First-principles data

Formula & Space group & System & Theory & Remark & Result & measured \\
\hline
β-NiMn & - & - & PBEsol & without LO-TO splitting & maximum zone-center phonon frequency (no LO-TO splitting) 257 cm-1 & - \\
lutetium osmium silicide (LuOs2Si2) & I4/mmm & biaxially strained by +3% in the (100) plane & SCAN & - & density of states within about 0.2 eV of the Fermi energy 0.616 states/eV per atom & - \\
GeGa2Te4 & R-3m & - & LDA & - & average volume per atom 25.9 Å^3/atom & - \\
4H-SiC & - & - & PBEsol+D3 & - & average volume per atom 10.3 Å^3/atom & SiC (R3m): volume = 10.33 Å³/atom (diffraction) \\
ordered In0.5Ga0.5S & P-6m2 & under biaxial strain of +2% in the (0001) plane, other dimensions fixed & PET-OMAD-S+D3(BJ) (machine-learned potential) & - & energy relative to the unstrained structure 6.462 meV atom⁻¹; mean in-plane stress σ∥ (positive = tensile) 2.236 GPa & - \\
sodium vanadium nitride (Na3V6N11) & P4bm & - & PET-MAD-S 1.6 (machine-learned potential) & - & average volume per atom 14.2 Å^3/atom & - \\
ordered In0.5Al0.5P & P-4m2 & - & WC & - & electron band mass 0.21 m_e & - \\
ordered Ga0.5Sc0.5BN2 & Cm & - & PBEsol & - & Sc-site bond length averaged over the 4 nearest neighbours 2.007 Å & - \\
ordered HgSe0.8Te0.2 & I-4m2 & - & Stillinger-Weber (force field) & without LO-TO splitting & maximum zone-center phonon frequency (no LO-TO splitting) 213 cm-1 & - \\
ruthenium nickel silicide (RuNi3Si8) & Cmmm & under biaxial strain of +1% in the (001) plane, other dimensions fixed & PBEsol & - & density of states within about 0.4 eV of the Fermi energy 0.248 states/eV per atom; energy relative to the unstrained structure 3.071 meV atom⁻¹; mean in-plane stress σ∥ (positive = tensile) 3.651 GPa & - \\
KO4I & I4_1/a & - & PBE & - & wavenumber of the lowest-lying optical phonon at the Brillouin zone centre (negative if imaginary) 60.55 cm-1; direction-averaged optical dielectric constant 2.664; directionally averaged long-wavelength refractive index 1.632; refractive index difference ne − no 0.035 & refractive index = 1.6205 (tetragonal, at 589 nm) \\
NbSeTe & P3m1 & +2.25% biaxial strain in the (0001) plane & PBE+D3(BJ) & - & average volume per atom 23.5 Å^3/atom & - \\
lanthanum cobalt boride (LaCo4B) & P6/mmm & - & PBE & - & net magnetization 0.57 μB per atom & saturation moment per atom = 0.533 μB (CeCo4B type) \\
FeMn2CSn & P4/mmm & - & SevenNet-0 (machine-learned potential) & - & formation energy from the elements -0.06 eV atom⁻¹ & - \\
gallium aluminum antimonide (Ga2AlSb3) & P3m1 & - & PET-OMat-S (machine-learned potential) & - & average volume per atom 30.1 Å^3/atom & - \\
Au-Cu compound Au3Cu & Pm-3m & - & PET-OMAD-S (machine-learned potential) & - & average volume per atom 15.6 Å^3/atom & volume = 15.76 Å³/atom (diffraction) \\
BiSbS3 & R3m & - & GW (G0W0 from PBE) & - & calculated direct gap Eg,dir 0.884 eV & - \\
lithium iron telluride (Li2FeTe2) & P-4m2 & spins antiparallel between neighbouring (100) planes & PBE & - & density 4.211 g/cm3; mean nearest-neighbour distance 2.708 Å & - \\
InBN2 & Cm & +2% axial strain in the [010] direction & r2SCAN & - & longest center-to-vertex distance in the N coordination polyhedron 1.558 Å; mean lateral strain ε_lat -0.405 % & - \\
zinc-blende GaAs & F-43m & +4.5% shear strain between [110] and [001] & GFN1-xTB (tight binding) & without LO-TO splitting & maximum zone-center phonon frequency (no LO-TO splitting) 222 cm-1 & unstrained GaAs (F-43m): highest zone-centre phonon = 269.1 cm⁻¹ (polycrystal, 295 K, micro-Raman) \\
CuAu-ordered GaSb0.5As0.5 & - & - & HSE06 & - & calculated E_gap 0.44 eV & GaSb0.5As0.5 (alloy, F-43m): band gap = 0.81 eV \\
RuMoN2 & P-6m2 & - & PET-OMat-S (machine-learned potential) & - & wavenumber of the lowest-lying optical phonon at the Brillouin zone centre (negative if imaginary) -207.5 cm-1 & - \\
scandium aluminum niobium oxide (ScAlNb2O8) & C222 & biaxially strained by +3.6% in the (010) plane & PET-OMat-S (machine-learned potential) & - & energy relative to the unstrained structure 28.28 meV atom⁻¹; mean in-plane stress σ∥ (positive = tensile) 9.656 GPa & - \\
NaMgAs & P4/nmm & - & PBEsol+D3(BJ)-ATM & - & calculated E_gap 1.19 eV & - \\
AgFeC2O6 & R-3 & -2% axial strain in the [0001] direction & PET-OMat-S (machine-learned potential) & not the ground state; without LO-TO splitting & maximum zone-center phonon frequency (no LO-TO splitting) 1355 cm-1 & - \\
Fe-Co-Pd compound FeCoPd2 & Fm-3m & - & PBE & - & net magnetization 1.40 μB per atom & - \\
sodium chromium cobalt oxide (Na3Cr2Co2O8) & Pmmn & - & PBE+U & - & average volume per atom 10.9 Å^3/atom & - \\
In3GaSe3S & P3m1 & +1% biaxial strain in the (0001) plane & LDA & doubtful: the k-points may have missed a band edge, or a crossing of bands & calculated E_gap 0.21 eV & - \\
La2Y2N3F3 & Pm & -0.8% axial strain in the [001] direction & PBE & - & electron band mass 0.59 m_e & - \\
SiO2 & C2 & -1% axial strain in the [010] direction & PBEsol & - & average volume per atom 17.1 Å^3/atom & unstrained SiO2 (P3121): volume = 12.58 Å³/atom (diffraction) \\
zinc telluride (ZnTe) & - & biaxially strained by +1.5% in the (001) plane & GW (G0W0 from PBE) & - & calculated direct gap Eg,dir 2.110 eV & unstrained ZnTe (F-43m): band gap = 2.26 eV (bulk) \\
yttrium scandium aluminum nitride (Y3Sc4AlN8) & Pm & - & PBE & doubtful: the gap is so narrow that the bands may be inverted & hole eff. mass (directional harmonic avg.) 0.452 m_e & - \\